Calculated properties

With revTPSS, we obtain for La2TiBiO6 (P4/mmm) (remark: doubtful: it includes the strain energy of another functional's geometry) an E_form of -2.34 eV/atom.
Calculations on HgZnS2 (P63mc) with WC yield a minimum optical phonon frequency ω_min at the Γ point (imaginary modes negative) of 19.63 1/cm.
Calculations on MnSe2O6 (P21/c) (+3% uniaxial strain along [001], other dimensions held) with r2SCAN yield a ⟨dNN⟩ of 1.744 Å, a shortest Se nearest-neighbour distance of 1.719 Å and a largest Se–ligand distance in the first coordination shell of 1.739 Å.
With PBE, we obtain for half-Heusler HfPtGe (F-43m) a harmonic average of the effective mass of holes over crystal directions of 0.297 m_0, a G_VRH of 61.02 GPa, a Young's modulus (Voigt–Reuss–Hill average) of 161.4 GPa, an elastic stiffness constant C11 of 208.5 GPa and an elastic stiffness constant C12 of 122.6 GPa.
Calculations on TaOS (Cmmm) with SevenNet-0 (machine-learned potential) yield an E_form of -1.77 eV/atom.
With PBE, we obtain for AuCuSn2 (C2/m) (-3% uniaxial strain along [001]) an electronic DOS in a window of about ±0.4 eV centered on the Fermi energy of 0.373 states/eV per atom and a uniaxial stress σ (positive in tension) of -4.022 GPa.
Calculations on 51R-SiC with PET-OMAD-S (machine-learned potential) yield an E_form of -0.27 eV/atom. Experimentally, SiC (phase not stated) has a formation enthalpy of -65 kJ/mol, or -0.337 eV/atom (298 K).
With SevenNet-l3i5 (machine-learned potential), we obtain for SiGe (R-3m) (remark: without LO-TO splitting) a top zone-centre optical mode of 454 1/cm. When Si0.5Ge0.5 (diamond-type random alloy, Fd-3m) is measured, the highest zone-centre phonon is 490 cm⁻¹ (film, 300 K, Raman scattering).
Calculations on LuSbO3 (R-3) with MACE-MPA-0 (machine-learned potential) yield a bulk modulus of 49 GPa.
Calculations on TiSnS4 (Imma) with MACE-MPA-0 (machine-learned potential) (remark: without LO-TO splitting) yield a top zone-centre optical mode of 322 1/cm.
Calculations on InScO3 (C2/m) with SevenNet-0+D3(BJ) (machine-learned potential) yield an E_form of -2.60 eV/atom.
With PBE, we obtain for rock-salt InN (Fm-3m) an electronic DOS in a window of about ±0.2 eV centered on the Fermi energy of 0.026 states/eV per atom, a G_VRH of 92.76 GPa, a Young's modulus (Voigt–Reuss–Hill average) of 231.9 GPa, an elastic stiffness constant C11 of 245.1 GPa, an elastic stiffness constant C12 of 109.2 GPa and an elastic stiffness constant C44 of 114.3 GPa.
Calculations on Mo2AlCu (Pmm2) (at 8 GPa) with RPBE yield an atomic volume of 14.4 Å^3/atom.
Calculations on GeSi2 (Imm2) (-0.8% biaxial strain in the (001) plane) with LDA yield a minimum optical phonon frequency ω_min at the Γ point (imaginary modes negative) of 102.8 1/cm.
Calculations on VTi3Si4 (Pmmm) with PBE yield an electronic DOS in a window of about ±0.2 eV centered on the Fermi energy of 0.643 states/eV per atom.
With PBE, we obtain for IrPtGeSi (Pm) (-1% biaxial strain in the (010) plane) a lattice parameter a of 5.513 Å, a lattice constant b of 3.674 Å, a cell parameter along the c axis of 6.111 Å, a mass per unit volume of 13.09 g/cm3, a ⟨dNN⟩ of 2.451 Å and a shortest Ge nearest-neighbour distance of 2.472 Å.
Calculations on In2Ga3AlAs6 (Cm) with HSE06 yield a calculated band gap of 1.03 eV.
Calculations on MoWS2Se2 (P-6m2) with GFN1-xTB (tight binding) yield a calculated band gap of 1.35 eV. When MoWS2Se2 (alloy, P63/mmc) is measured, the optical gap is 1.74 eV (nanostructure, UV-Vis absorbance).
Calculations on BaMn9Ge4 (I4/mcm) with PBE yield a net magnetic moment μ of 0.62 μB/atom.
Calculations on MgScS2I (I-4m2) (+0.75% biaxial strain in the (001) plane) with PBEsol yield a calculated lowest direct bandgap of 2.103 eV.
With LDA, we obtain for Sc3AlO6 (R3) (remark: doubtful) a harmonic average of the effective mass of holes over crystal directions of 1.287 m_0.
With SCAN, we obtain for Ta2O5 (I4/mmm) a calculated lowest direct bandgap of 2.042 eV. Experiment gives Ta2O5 (Amm2) a band gap of 4.0 eV (powder, diffuse reflectance).
With PBEsol, we obtain for MgTiCo6C2 (P4/mmm) (-2% uniaxial strain along [100]) a calculated band gap of 0.00 eV.
With vdW-DF-cx, we obtain for Pb3Hg2S5 (C2/m) an E_form of -0.57 eV/atom.
Calculations on YAlN2 (P-4m2) with PBEsol yield an E_form of -1.32 eV/atom.
Calculations on MoCr2Pb6 (C222) with PBE (remark: not the ground state; doubtful) yield an electronic DOS in a window of about ±0.2 eV centered on the Fermi energy of 0.635 states/eV per atom, a spin polarization near the Fermi level of 18.74 % and a maximum site-projected spin moment of 3.913 μ_B.
Calculations on Al3P2As (P3m1) with LDA yield a minimum optical phonon frequency ω_min at the Γ point (imaginary modes negative) of 75.64 1/cm and an orientationally averaged electronic relative permittivity εr,∞ of 8.678.
Calculations on RuNbO4 (Cmmm) (-1.2% biaxial strain in the (001) plane) with MACE-MPA-0 (machine-learned potential) yield a ΔE vs. the undeformed cell of 2.535 meV/atom and an average in-plane normal stress (+ tensile, − compressive) of -2.944 GPa.
With LDA, we obtain for PbS (Fm-3m) (on the lattice of PbSe) a G_VRH of 30.72 GPa, a Young's modulus (Voigt–Reuss–Hill average) of 74.19 GPa, an elastic stiffness constant C11 of 103.4 GPa, an elastic stiffness constant C12 of 11.73 GPa and an elastic stiffness constant C44 of 23.38 GPa. Measurements on unstrained PbS (Fm-3m) find a shear modulus of 34.3 GPa (isotropic-solid value) and a C44 of 23 GPa (300 K). Measurements on unstrained PbS (cubic, Fm-3m) find a Young's modulus of 84 GPa (polycrystal, 293 K, isotropic average from single-crystal data) and a C12 of 29.8 GPa. Measurements on unstrained PbS (rock salt, Fm-3m) find a C11 of 127 GPa (300 K).
With MACE-MPA-0 (machine-learned potential), we obtain for MnB2 (P6/mmm) (on the lattice of TiB2) a minimum optical phonon frequency ω_min at the Γ point (imaginary modes negative) of 294.1 1/cm.
Calculations on an ultrathin sheet of Sn3S2Se4 (+0.8% biaxial strain in its plane) with PBEsol yield a ⟨dNN⟩ of 2.643 Å, an out-of-plane distance between the outermost atoms of 3.216 Å, a shortest Se nearest-neighbour distance of 2.690 Å and a largest Se–ligand distance in the first coordination shell of 2.722 Å.
With PBE, we obtain for Hf2Ti3N5 (R-3m) (-1% uniaxial strain along [0001]) an atomic volume of 10.4 Å^3/atom.